Simulation summary

Compound; Space group; Method; Result; experiment
CsPbBr3; P63mc; HSEsol; "calculated least direct gap 4.04 eV; density 4.73 g/cm³; energy above competing phases 34 meV/atom"; CsPbBr3 (orthorhombic, Pnma): density = 4.86 g/cm³
Ca₄Bi₂Se₂S₅; R-3m, No. 166; hybrid DFT (HSE06); calculated least direct gap 1.98 eV; -
KMg₄As₃; P4/mmm, No. 123; r²SCAN+rVV10; calculated least direct gap 1.60 eV; -
Na₄FeO₂Cl₃; P2/m, No. 10; r²SCAN+U; calculated least direct gap 3.21 eV; -
RbAlH₂; Cmcm, No. 63; hybrid DFT (HSE06); "calculated least direct gap 1.64 eV; density 2.20 g/cm³; energy above competing phases -8 meV/atom"; -
Ca₄AlAsS₄; P3m1, No. 156; hybrid DFT (HSE06); calculated least direct gap 3.25 eV; -
Cs₂CaScBr₆; P-6m2, No. 187; hybrid DFT (HSE06); calculated least direct gap 1.51 eV; -
AgPtF₆; P-1, No. 2; hybrid DFT (HSE06); "calculated least direct gap 1.67 eV; density 6.01 g/cm³"; -
Sb₂Te₂S; P-3m1, No. 164; hybrid DFT (HSE06); calculated least direct gap 0.51 eV; -
GeSO₃F₄; C2, No. 5; hybrid DFT (HSE06); calculated least direct gap 6.55 eV; -
LiAg₃Ti₂O₆; C2/m, No. 12; DFT (r2SCAN); calculated least direct gap 1.77 eV; -
CsKTlGa2; I4/mmm; DFT (r2SCAN); calculated least direct gap 0.35 eV; -
SiAs₂; P-42₁m, No. 113; hybrid DFT (HSE06); calculated least direct gap 1.54 eV; -
TlMg₄AsSe₄; R3m, No. 160; r²SCAN+rVV10; calculated least direct gap 0.54 eV; -
B3 AgBr; -; HSEsol; "calculated least direct gap 2.23 eV; density 5.30 g/cm³; energy above competing phases -93 meV/atom"; "AgBr (bromyrite, Fm-3m): density = 6.473 g/cm³ (298 K); AgBr (phase not stated): smallest direct gap = 4.44 eV (4.2 K, exciton peak plus binding energy, optical absorption)"
KNa₂VO₄; Cmcm, No. 63; hybrid DFT (HSE06); calculated least direct gap 5.60 eV; -
Cs₄NiPtAs₄; C2/m, No. 12; hybrid DFT (HSE06); calculated least direct gap 1.76 eV; -
KBa₂Nb₃O₁₀; Amm2, No. 38; hybrid DFT (HSE06); calculated least direct gap 2.63 eV; -
LuSeF; P4/nmm; hybrid DFT (HSE06); calculated least direct gap 1.96 eV; -
V2O5; I213; DFT-PBE; calculated least direct gap 2.88 eV; V2O5 (Pmmn): smallest direct gap = 2.3 eV (powder, diffuse reflectance)
CsWTc₂As₃; P2₁/m, No. 11; hybrid DFT (HSE06); calculated least direct gap 0.58 eV; -
chalcopyrite MgSiAs₂; -; hybrid DFT (HSE06); "calculated least direct gap 1.82 eV; density 3.58 g/cm³; energy above competing phases -14 meV/atom"; optical gap = 1.83 eV (at an unstated temperature)
BaSiOTeSe; P2₁2₁2₁, No. 19; HSE06+D3; "calculated least direct gap 2.94 eV; density 5.10 g/cm³; energy above competing phases 23 meV/atom"; -
LaAuSn; F-43m, No. 216; hybrid DFT (HSE06); calculated least direct gap 0.86 eV; -
Li₃Co₅O₁₀; C2/c, No. 15; r²SCAN+U; calculated least direct gap 1.27 eV; -
SrCd₂I₆; P-3m1, No. 164; hybrid DFT (HSE06); calculated least direct gap 3.40 eV; -
MgCoIO₆; P312, No. 149; hybrid DFT (HSE06); calculated least direct gap 4.37 eV; -
enargite Cu₃AsS₄; -; hybrid DFT (HSE06); calculated least direct gap 0.95 eV; smallest direct gap = 1.44 eV (optical and photocurrent spectra)
Na2PdBr6; R-3; hybrid DFT (HSE06); calculated least direct gap 2.05 eV; -
KBiS₂; R-3m, No. 166; HSEsol; "calculated least direct gap 2.40 eV; density 4.93 g/cm³; energy above competing phases -68 meV/atom"; KBiS2 (alloy, Fm-3m): band gap = 1.23 eV (diffuse reflectance)
K2Mn5Cl12; C2/m; r²SCAN+U+rVV10; calculated least direct gap 3.98 eV; -
LiLu₂SbO₆; P1, No. 1; hybrid DFT (HSE06); "calculated least direct gap 5.36 eV; density 7.30 g/cm³; energy above competing phases 33 meV/atom"; -